Calculated properties

At the r2SCAN level, beta-NaFeO2-type ZnGeN2 (ε = +2.25% along [100], all other strain components zero) shows an average distance from each atom to its closest neighbor of 1.913 angstrom, a shortest N–neighbor distance in the first coordination shell of 1.864 angstrom and a maximum distance from N to its first-shell neighbors of 2.068 angstrom.

At the r2SCAN+rVV10 level, PbSnO2 (Pmmn) (fixed BaSnO2 cell) shows an average distance from each atom to its closest neighbor of 2.105 angstrom and an average of the 6 shortest interatomic distances from the Pb site of 2.596 angstrom.

According to PBEsol, MnTe (P6_3/mmc) (remark: not the ground state) has an average distance from each atom to its closest neighbor of 2.767 angstrom, a cell length a of 4.124 angstrom and an average of the 8 shortest interatomic distances from the Te site of 2.997 angstrom. When it is measured, a = 4.116, c = 6.661 Å (polycrystal, 4 K, neutron powder diffraction).

At the PBEsol level, V3Se4 (P-1) (+1.5% uniaxial strain along [001], other dimensions held) shows an average distance from each atom to its closest neighbor of 2.460 angstrom, a shortest V–neighbor distance in the first coordination shell of 2.414 angstrom and a maximum distance from V to its first-shell neighbors of 2.813 angstrom.

At the PBEsol level, FeNi2B (Pnma) (+1.5% biaxial strain in the (001) plane, other dimensions held) shows an average distance from each atom to its closest neighbor of 2.039 angstrom, a shortest Ni–neighbor distance in the first coordination shell of 2.025 angstrom and a maximum distance from Ni to its first-shell neighbors of 2.028 angstrom.

According to r2SCAN, alpha-WB (I4_1/amd) (+1% biaxial strain parallel to (110), zero out-of-plane strain) has an average distance from each atom to its closest neighbor of 2.109 angstrom, a shortest B–neighbor distance in the first coordination shell of 1.897 angstrom and a maximum distance from B to its first-shell neighbors of 1.897 angstrom.

According to r2SCAN, Y5Ga3N8 (C222) (fixed Sc5Ga3N8 cell) has an average distance from each atom to its closest neighbor of 2.097 angstrom and an average of the 6 shortest interatomic distances from the Y site of 2.251 angstrom.

At the PBEsol level, CoPtNi2Si4 (I4mm) (fixed CoPtNi2Al4 cell) shows an average distance from each atom to its closest neighbor of 2.416 angstrom and an average distance from the Si site to the atoms in its nearest-neighbour shell of 2.670 angstrom.